AlCu₅Hg₂ (I4/mmm) by vdW-DF3-opt2 => mean atomic volume 14.2 Å^3/atom
PbSe₃SnZn (I4mm) by WC => average DOS within approximately ±0.2 eV of the Fermi level 0.118 states/eV per atom
Al₂Mo (I4/mmm) by PBEsol => minimum optical phonon frequency ω_min at the Γ point (imaginary modes negative) 246.6 cm⁻¹
C₂H₈FN₄O₄P (Cc), -0.5% axial strain in the [001] direction by HSE06+D3 => conduction-band effective mass 3.20 m0
O₁₀P₂TaV (P4mm), under 4 GPa by r²SCAN => mean atomic volume 11.2 Å^3/atom
Be₄FeGe (F4̄3m) by HSE06 => theoretical band gap Eg 0.00 eV
Hf₂S₈SiZr (P4̄2m) by PBEsol => conduction-band effective mass 0.27 m0
H₆NiPb (R3̄m) by HSE06 => theoretical band gap Eg 3.14 eV
TaCoSi (P-42m) by PBEsol => formation energy from the elements -0.35 eV per atom
SnTe₂Zn (P3m1) by PET-MAD-S 1.6+D3(BJ) (machine-learned potential) => mean atomic volume 32.9 Å^3/atom
Li₂MgS₂Se₂Si (Pm), Pm ordering, 50% unlike pairs by PET-MAD-S 1.6 (machine-learned potential) => configurational energy (C2 ordering taken as zero) 5.842 meV/atom
CrNi₄Y (F4̄3m) by r²SCAN => mean atomic volume 13.7 Å^3/atom
ordered KTa₀.₅Nb₀.₅O₃ (Cm) by PBEsol => minimum optical phonon frequency ω_min at the Γ point (imaginary modes negative) 78.00 cm⁻¹, ε∞ (isotropic average) 5.513, long-wavelength index of refraction (isotropic average) 2.348; vs experiment: KTa0.5Nb0.5O3 (alloy): refractive index 2.275 (film, at 488 nm)
ordered ZnGa₀.₅Al₀.₅ (Pmma) by MACE-MPA-0 (machine-learned potential) => isotropic shear modulus μ (Hill approximation) 6.45 GPa, Young's modulus (Voigt–Reuss–Hill average) 18.78 GPa, ν_VRH 0.455, polycrystalline longitudinal sound velocity 3.696 km s⁻¹, vt (polycrystal) 1.058 km s⁻¹, elastic Debye temperature θD 141.4 K
hexagonal triberyllium dinitride by HSE06 => theoretical min. direct gap 6.195 eV, hole eff. mass (directional harmonic avg.) 0.747 m0; vs experiment: Be3N2 (Ia-3): band gap 3.8 eV (film, ellipsometry)
P₃Y₂Zr (P3̄m1) by MACE-MPA-0 (machine-learned potential) => isotropic shear modulus μ (Hill approximation) 72.46 GPa, Young's modulus (Voigt–Reuss–Hill average) 176.2 GPa, C11 191.4 GPa, C12 46.71 GPa, C13 68.52 GPa, C33 179.2 GPa
CrMnNb₂ (Fm3̄m) by HSE06 => average DOS within approximately ±0.2 eV of the Fermi level 0.697 states/eV per atom, average vF 4.848 10⁵ m/s
AgAlPbSe₄ (I4̄) by SCAN => hole eff. mass (directional harmonic avg.) 0.280 m0
AsCuPbS₄ (I4̄), I4̄ ordering, 100% unlike pairs by r²SCAN => lattice parameter a 6.463 angstrom, c-axis length 8.448 angstrom, volumetric mass density 4.461 g/cm³, mean nearest-neighbor separation 2.313 angstrom
Ge₂NiPt (P2₁/m) by HSE06 => formation energy from the elements -0.35 eV per atom
CGeW₄ (P2/c) by PBEsol => mean atomic volume 15.2 Å^3/atom
HfTe₆VZr (Cm), alternating spin-up and spin-down (110) planes by rVV10 => mean atomic volume 29.8 Å^3/atom
C6Cl6 (P21/c) by DD-PBE0 => theoretical band gap Eg 6.12 eV
S₈W₅ (C2/m) by PBEsol => average DOS within approximately ±0.4 eV of the Fermi level 0.505 states/eV per atom